First-principles data

PET-OMat-S (machine-learned potential) gives GeSi13 (space group R3m, No. 160) (+2.4% equibiaxial strain in (0001)) a cell volume per atom of 21.4 Å3/atom.
CHGNet 0.3.0 (machine-learned potential) predicts that α-quartz SiO2 (space group P3221, No. 154) has a cell volume per atom of 13.8 Å3/atom. As measured, it has a volume of 12.58 Å³/atom (diffraction).
DFT-PBEsol gives AsSbSeTe2 (space group Imm2) a cell volume per atom of 26.6 Å3/atom.
DFT-PBEsol predicts that double perovskite Ba2MnWO6 (space group Fm-3m) has a cell volume per atom of 13.6 Å3/atom.
PET-OMat-S (machine-learned potential) gives MnNiF4 (space group Cmmm) (remark: not the ground state) a cell volume per atom of 12.6 Å3/atom.
PET-OMat-S (machine-learned potential) gives CePtSn (space group Pnma, No. 62) a cell volume per atom of 23.2 Å3/atom. Measurements on CePtSn (Pna21) find a volume of 23.07 Å³/atom (diffraction).
DFT-PBEsol gives NbTi5O12 (space group C2/m, No. 12) (-1.6% equibiaxial strain in (001)) a cell volume per atom of 10.4 Å3/atom.
optB88-vdW predicts that 1T-HfSe2 (space group P-3m1, No. 164) (+1.5% equibiaxial strain in (0001)) has a cell volume per atom of 26.0 Å3/atom.
PET-MAD-S 1.6 (machine-learned potential) predicts that ordered InTe0.5S0.5 (space group Cm, No. 8) has a cell volume per atom of 30.0 Å3/atom.
SevenNet-l3i5 (machine-learned potential) predicts that SnCSiO6 (space group P2, No. 3) has a cell volume per atom of 13.6 Å3/atom.
rVV10 gives GeScSb3S7 (space group P3m1, No. 156) a cell volume per atom of 23.7 Å3/atom.
rSCAN predicts that Hf2ZrTiO8 (space group P-4m2, No. 115) has a cell volume per atom of 13.3 Å3/atom.
DFT-PBE gives K2OsCl5Br (space group I4mm) a cell volume per atom of 28.4 Å3/atom.
DFT-PBEsol gives Fe2CoNi (space group P4/mmm, No. 123) (-1% equibiaxial strain in (100)) a cell volume per atom of 11.0 Å3/atom.
CHGNet 0.3.0 (machine-learned potential) predicts that La2ScTiO6 (space group P4/mmm, No. 123) (at p = 8 GPa) has a cell volume per atom of 12.5 Å3/atom.
DFT-PBEsol predicts that CaCH2O3Cl (space group C2/m, No. 12) has a cell volume per atom of 11.6 Å3/atom. As measured, it has a volume of 11.88 Å³/atom (diffraction).